Calculated properties

formula, symmetry, system, experimental value, theory, result
cubic KTaO3, -, -, "shear modulus 124 GPa, Young's modulus 316 GPa, Poisson's ratio 0.27, C11 393.6 GPa, C12 103 GPa (cubic, single crystal, 298 K)", rev-vdW-DF2, polycrystalline shear modulus G 127 GPa; isotropic modulus of elasticity E 315 GPa; ν (polycrystalline) 0.235; c11 441 GPa; c12 76.3 GPa; c13 76.3 GPa
Cs2Ba3(P2O7)2, P212121, -, "volume 17.60 Å³/atom (296 K, diffraction)", MS2, average volume per atom 17.8 Å³/atom
1T-GeI2, -, on the r2SCAN+rVV10 structure, band gap 2.59 eV (optical measurement), r2SCAN0, calculated energy gap 3.40 eV
half-Heusler TiPtSn, F-43m, -, volume 19.48 Å³/atom (diffraction), HSE06 hybrid DFT, average volume per atom 19.5 Å³/atom
SrBi2O6, P-31m, on the r2SCAN structure, -, G₀W₀@r2SCAN, calculated Eg (direct) 3.35 eV
Rb2CuVS4, Fddd, -, "volume 26.55 Å³/atom (293 K, diffraction)", revPBE, average volume per atom 30.2 Å³/atom
scheelite-type NaIO4, I41/a, -, -, HSEsol, calculated Eg (direct) 4.06 eV
HfAu2, I4/mmm, -, -, revTPSS, magnetic moment 0.00 μ_B/atom